DFT results

Crystal  Symmetry  System  Functional  Result  observed
PbHgSeTe  P4/mmm, #123  P = 4 GPa  DFT (PBEsol)  volume 26.5 Å³ per atom  -
MgSiO3  Cm, #8  P = 2.5 GPa  DFT (PBEsol)  volume 9.6 Å³ per atom  MgSiO3 (Pbca) at ambient pressure: volume 10.40 Å³/atom (diffraction)
ordered Cd0.2Zn0.8S  I-4m2, #119  -  DFT (PBE)  electron effective mass 0.16 electron masses  -
BiNbSe4  Cm, #8  -  PET-OMat-S (machine-learned potential)  formation energy -0.42 eV per atom  -
fluorite-type CoSi2  -  ε_biax = -2% in the (001) plane  DFT (PBE)  computed band gap 0.00 eV  -
CaCoNiP2  I-4m2, #119  uniaxially strained by +2.4% along [001]  DFT (PBEsol)  magnetic moment 0.17 μB per atom  -
BaPb2Sn3O9  P4/mmm, #123  uniaxially strained by +4.5% along [110]  DFT (PBEsol)  mean transverse strain -1.086 %  -
Sr3Mg3N4  P2/m, #10  in the Ca3Mg3N4 lattice  DFT (PBE)  shear modulus (Hill average) 29.75 GPa; Young's modulus (Hill average) 82.01 GPa; Poisson's ratio (Hill average) 0.378; longitudinal speed of sound in a polycrystal 6.141 km/s; transverse speed of sound in a polycrystal 2.719 km/s; elastic Debye temperature 361.3 K  -
TaW2MoSe8  Pmm2, #25  ε_biax = -1% in the (010) plane  PBE+D3(BJ)  lattice constant a 3.285 Å; lattice constant b 12.70 Å; lattice constant c 5.695 Å; density 8.918 g/cm³; mean distance to the nearest neighbour 2.537 Å; shortest distance from Mo to its first shell of neighbours 2.530 Å  -
Ba2TiSnO6  P4/mmm, #123  -  DFT (PBEsol)  density 6.708 g/cm³; mean distance to the nearest neighbour 2.163 Å  -
Zr3Se2S4  P-1  -  PBE+D3(BJ)  hole mass (harmonic mean over directions) 0.505 m_e  -
wurtzite InP  -  -  DFT (PBEsol)  lowest optical phonon at the zone centre (negative if imaginary) 51.42 cm⁻¹  -